DFT results

Within MACE-MPA-0 (machine-learned potential), Ag1 K1 O2 (Cmcm) is found to have an isotropic shear modulus μ (Hill approximation) of 14.99 GPa, a Hill Young's modulus E_H of 38.59 GPa, a Hill-averaged Poisson ratio of 0.287, a longitudinal sound speed in the polycrystalline material of 3.715 km/s, a S-wave velocity of the polycrystalline material of 2.030 km/s and a θ_D^el of 246.6 K.
Mg1 Pb2 S3 (010) (Immm) (11.5 Å thick film) was studied in DFT (r2SCAN), where its ionization potential equals 4.42 eV.
Within MS1, vanadium(III) oxyfluoride (VOF) (Pnma) is found to have a net magnetic moment μ of 0.67 μB per atom.
wolframite-type gallium orthotantalate (010) (P2/c) (16.7 Å thick film) was studied in HISS+SOC, where its calculated VBM–CBM gap equals 5.84 eV. Measurements on bulk GaTaO4 (P2/c) find a band gap of 4.61 eV (powder, diffuse reflectance).
S replacing Cl (S_Cl) (site 2 of 2) in Cl6 In2 Rb1 Y1 (R3) (1 out of 24) was studied in DFT-LDA (remark: doubtful: it includes the strain energy of another functional's geometry), where its substitution energy equals 2.07 eV.
W replacing Hf (W_Hf) (next to 2 C and 1 N) in C1 Hf4 N1 (Cmmm) (1 out of 16) was studied in DFT (PBEsol), where its average DOS within approximately ±0.4 eV of the Fermi level equals 0.449 states/eV per atom.
F6 Na1 Rh1 (Fm-3m) was studied in DFT-LDA (remark: doubtful: the average over energy may be far from the value at the Fermi level itself, and can even change the other way), where its average DOS within approximately ±0.4 eV of the Fermi level equals 0.549 states/eV per atom.
Hf3 Ir1 Ru2 (P4/mmm) was studied in rev-vdW-DF2 (remark: doubtful: it includes the strain energy of another functional's geometry), where its ΔH_f equals -0.86 eV per atom.
Within hybrid DFT (HSE06), a neutral missing Sb atom (V_Sb) (site 3 of 5) in Al6 Ga4 P5 Sb5 (P1) (40-atom simulation cell) (remark: doubtful) is found to have a calculated max. energy gap near E_F of 0.392 eV and a total magnetization of the cell of 0.999 μ_B.
Within DFT (r2SCAN), a neutral missing Sn atom (V_Sn) in Ga1 Pt4 Sn1 (P4/mmm) (24-atom cell, chemical potentials of the pure elements) is found to have a defect formation enthalpy ΔH_f of 3.88 eV.
Within SevenNet-l3i5 (machine-learned potential), Al1 Ga3 Ir2 Zr2 (Cm) is found to have a ΔH_f of -0.73 eV per atom.
Au2 In1 Zr3 (101) (P4/mmm) (12.0 Å thick film) was studied in r2SCAN+SOC (remark: doubtful: it includes the strain energy of another functional's geometry), where its surface energy σ equals 1.69 J m-2.